Calculated properties

Formula & Space group & System & Theory & Remark & Result & expt. \\
\hline
tetragonal Co3 Fe5 & I4/mmm & (100)-oriented surface, 9.9 Å film & HISS & doubtful: the cells may be in different spin or electronic states, so their differences needn't come from the stated change & work function 4.38 eV & - \\
hexagonal Hf4 In1 Mg1 N2 & P-6m2 & neutral vacant nitrogen site, 32-atom cell & r²SCAN & - & mean outward shift of the defect site's first shell of neighbours 0.027 Å; largest shift of a host atom 0.048 Å & - \\
Co2PdNi & P-6m2 & - & GGA-PBEsol & - & formation energy 0.08 eV per atom & - \\
scheelite-type PrAsO4 & - & - & PET-OMat-S (machine-learned potential) & - & volume 13.3 Å³ per atom & - \\
tetragonal Co1 Ni2 Sb1 & P4/mmm & neutral vacant cobalt site, 32-atom cell, from the pure elements & PET-OMat-S (machine-learned potential) & - & formation energy 0.27 eV & - \\
FrTl3I4 & Cmmm & In substituting for Tl (site 1 of 2), 1 in 12 & r²SCAN & - & lattice constant a 10.35 Å; lattice constant b 14.55 Å; lattice constant c 5.122 Å; mean distance from the doped site to its 6 nearest neighbours 3.472 Å; change in volume per atom -0.166 % & - \\
orthorhombic Ag3 Al4 Au1 O8 & Imm2 & - & revTPSS & doubtful: it includes the strain energy of another functional's geometry & formation energy -1.97 eV per atom & - \\
tetragonal In1 S4 Sc8 & I4/m & (101)-oriented surface, 6.9 Å film & BLYP & - & work function 2.24 eV & - \\
orthorhombic Mo1 Ta5 & Cmmm & - & PET-OMAD-S (machine-learned potential) & - & elastic Debye temperature 183.7 K & - \\
chalcopyrite CuGaTe2 & I-42d & substitutional arsenic on the gallium site, 25% As & DSH & - & calculated widest gap near the Fermi level 1.045 eV; calculated gap between filled and empty levels 1.045 eV & undoped CuGaTe2 (I-42d): band gap = 1.2 eV \\
W2V2S5Te3 & P3m1 & Mo substituting for W (next to 6 Te), 1 in 6 & rVV10 & - & density of states within about 0.4 eV of the Fermi level 0.381 states/eV per atom; spin polarisation near the Fermi level -22.47 %; net spin moment of the cell 4.758 μB; largest spin moment on one atom 0.808 μB & - \\
cubic Cu1 In1 Rh1 Zr1 & F-43m & (110)-oriented surface, 11.3 Å film & WC & - & work function 3.76 eV & - \\